Computed values

Task: estimate the vdW-DF-cx result for PbHgO$_{2}$ in Pmma, #51 (remark: doubtful: it relaxed to a cell whose proportions differ from the given one's by over 8%).
Answer: volume per atom 16.0 Å³ per atom

In experiments on LiPdGa2 (Fm-3m), the volume is 13.87 Å³/atom (diffraction).
Q: What does DFT (r2SCAN) give for LiPdGa$_{2}$ in Fm-3m, #225?
A: The volume per atom is 14.3 Å³ per atom.

Q: What does DFT-PBE give for GeSi2N4 in Pm (+2% biaxial strain in the (001) plane)?
A: The volume per atom is 11.6 Å³ per atom.

Task: estimate the SevenNet-0 (machine-learned potential) result for Sc2InGaSe6 in R3.
Answer: volume per atom 24.6 Å³ per atom

Task: estimate the DFT-PBE result for Ti$_{2}$Ni$_{21}$B$_{6}$ in Fm-3m, #225.
Answer: volume per atom 9.9 Å³ per atom

In experiments on unstrained SiC (8-layer polytype, P63mc), the volume is 10.34 Å³/atom (diffraction).
Q: What does DFT (r2SCAN) give for 8H-SiC in P63mc (-4.5% uniaxial strain along [0001])?
A: The volume per atom is 10.0 Å³ per atom.

Task: estimate the DFT (r2SCAN) result for CuZr in Cmcm, #63 (-1.5% biaxial strain parallel to (100)).
Answer: volume per atom 17.2 Å³ per atom

Task: estimate the DFT-PBEsol result for In$_{5}$AlN$_{6}$ in Cm, #8.
Answer: volume per atom 14.5 Å³ per atom

Task: estimate the PET-OMAD-S+D3(BJ) (machine-learned potential) result for CdHgCl$_{2}$Br$_{2}$ in Pm, #6.
Answer: volume per atom 25.6 Å³ per atom

Q: What does DFT-PBEsol give for Ba2PbSnO6 in P4/mmm (-0.5% biaxial strain in the (001) plane)?
A: The volume per atom is 14.7 Å³ per atom.

Task: estimate the MACE-MPA-0 (machine-learned potential) result for HgCd$_{3}$S$_{2}$Se$_{2}$ in P3m1, #156.
Answer: volume per atom 28.4 Å³ per atom

Task: estimate the DFT (LDA) result for Al$_{3}$AsP$_{2}$ in P3m1, #156.
Answer: volume per atom 20.8 Å³ per atom

Q: What does PBE+D3(BJ) give for L10 AuAg?
A: The volume per atom is 16.9 Å³ per atom.

Task: estimate the MEAM (force field) result for Li$_{7}$Mg in P-6m2, #187 (+0.8% biaxial strain parallel to (0001)).
Answer: volume per atom 20.9 Å³ per atom

Task: estimate the DFT-PBE result for LiMg$_{2}$Zn in Fm-3m, #225.
Answer: volume per atom 18.2 Å³ per atom

Q: What does MACE-MPA-0 (machine-learned potential) give for NbCrSi in P-62m, #189?
A: The volume per atom is 14.1 Å³ per atom.